| Crystal | Symmetry | System | Functional | Result | measured |
|---|---|---|---|---|---|
| alpha-quartz-type gallium arsenate | P3121, no. 152 | - | r2SCAN+rVV10, averaged at 300 K | mean hole effective mass m_h* 12.68 m_0 | - |
| Li2Nb8Rh7Pt2 | I4/mmm, no. 139 | (001) surface | r2SCAN+rVV10 | work function φ 3.17 eV | - |
| Ni2ZnGe | P21, no. 4 | - | r2SCAN | average volume per atom 12.2 Å³ per atom | - |
| CaLa2PtGe2 | P21/m, no. 11 | - | r2SCAN | net magnetization 0.00 μ_B/atom | - |
| RhPdAl2 | Fm-3m, no. 225 | - | r2SCAN | net magnetization 0.00 μ_B/atom | - |
| C14 SrMg2 | - | - | r2SCAN | average volume per atom 31.4 Å³ per atom | volume 31.40 Å³/atom (diffraction) |
| Tl2Zn3Se4 | Amm2, no. 38 | - | r2SCAN+rVV10 | formation energy from the elements -0.65 eV/atom | - |
| aluminum antimonate | Cmmm, no. 65 | - | r2SCAN+rVV10 | ρ 5.81 g/cc; cohesive energy of the solid 5.37 eV/atom | - |